Measurements on MgMoN2 (P63/mmc) find a volume of 9.68 Å³/atom (298 K, diffraction). Within HSE, MgMoN2 [P63/mmc] is found to have an average volume per atom of 9.5 A^3/atom.